SrKSb (P-62m) by r2SCAN -> formation energy -0.9 eV per atom
GaNiZr (P6₃/mmc) by r2SCAN -> formation energy -0.6 eV per atom
WVRbO₆ (Cc), no spin by r2SCAN -> volume 15 Å³ per atom
NbMnBr₆ (P312), u: 4.5, double counting: following, kelvin: 600 by PBEsol+DMFT at 600 K with U = 4.5 eV, paramagnetic -> paramagnet's gap by DMFT 0.0 eV, paramagnet's largest lasting local moment along one axis by DMFT 4.8 μB, largest instantaneous local moment along one axis by DMFT 4.81 μB
MoBe₂ZnN₄ (Pmn2₁) by r²SCAN+rVV10 -> theoretical band gap 2.7 eV
AlCuHf (Imma) by r2SCAN -> magnetic moment 0.3 μB per atom
PaCs₂F₇ (Pmmn) by r²SCAN+rVV10 -> volume 22 Å³ per atom; vs lab value: PaCs2F7 (C2/c): volume = 18.07 Å³/atom (100 K, diffraction)
NiKO₂ (P4₁2₁2) by r²SCAN+U -> volume 15 Å³ per atom
In4AsP3 (I-42m) by r2SCAN -> volume 26 Å³ per atom
V₃TiLi₂O₈ (R-3m) by r2SCAN -> density 4.03 g/cm³, energy above competing phases 9 meV/atom, cohesive energy 5.94 eV/atom
TaNiP2 (Pnma) by r2SCAN -> density 9.18 g/cm³, energy above competing phases 8 meV/atom, cohesive energy 5.59 eV/atom, states at Fermi level 0.26 per eV per atom
RbVAs₂O₈ (C2/m) by r2SCAN -> volume 15 Å³ per atom